Crystal, Space group, observed, Functional, Bulk modulus [GPa]
IrO2, P42/mnm, -, r2SCAN meta-GGA, 299
Sc3HfN, P63/mmc, -, r2SCAN meta-GGA, 93
TiH6C2P2O6, "P63, hexagonal", -, r²SCAN+rVV10, 12
HfGe2MoTe3O2F16, "P1, triclinic", -, r²SCAN+rVV10, 21
Sc4C3, "I-43d, cubic", bulk modulus 157 GPa, r2SCAN meta-GGA, 118
ferroelectric orthorhombic ZrO2, -, ZrO2 (phase not stated): bulk modulus 212 GPa, r2SCAN meta-GGA, 205
Sr2Ni9B6, R-3c, -, r2SCAN meta-GGA, 161
LiGeS, "R-3m, rhombohedral", -, r2SCAN meta-GGA, 44
MnTe, F-43m, "MnTe (F-43m): bulk modulus 37 GPa (film, from Brillouin-scattering elastic constants)", r²SCAN+rVV10, 42
TlAl3V4O16, "R-3, rhombohedral", -, r²SCAN+rVV10, 71
Ni9Pt, "Cmmm, orthorhombic", -, r2SCAN meta-GGA, 219
La3HfN4, "R-3m, rhombohedral", -, r2SCAN meta-GGA, 158